Computed values

crystal  space group  case  theory  remark  calculated band-gap energy [eV]  lab value
beta-MoSi2  P6222  -  HSE06  -  0.55  -
Mn5Si2Al  No. 139  -  HSE03  doubtful: it relaxed to a cell whose proportions differ from the given one's by over 8%  0.00  -
Pb3Si3N8  No. 174  -  MS1  -  0.35  -
Al2InYN4  No. 12  -  HSE06  -  3.03  -
Si2H7NS  No. 9  -  LDA  -  2.75  -
AlInSi2Te6  P312  -  rev-vdW-DF2  -  0.38  -
MnMg2N3  No. 2  -2% uniaxial strain along [001]  r2SCAN  -  0.76  -
RhAlCu2  Pmm2  -  HSE06  -  0.00  -
Nb3ScC2P2  No. 156  +1% uniaxial strain along [1-100], other dimensions held  SG4  -  0.00  -
C8H18N2O4  No. 12  -  HSE12  -  7.34  -
AlVCr  No. 107  -  r2SCAN  -  0.00  -
Ga8Te5Se3  No. 6  Pm order with 19% unlike pairs  HSE06+D3  -  1.24  -
LaNiO3  P4/mbm  -  PBEsol+DMFT  -  0.00  LaNiO3 (R-3c): band gap 0 eV (a metal, no gap)
Ge4SeTe3  Pm  +1.6% uniaxial strain along [100], other dimensions held  GW (G0W0@HSE06)  -  0.32  -
C7H6ClN3O4S2  No. 1  +1.5% biaxial strain in the (001) plane, other dimensions held  r2SCAN+D3(BJ)-ATM  -  3.75  -
CaNaClBr2  No. 63  -  PBE0  -  6.25  -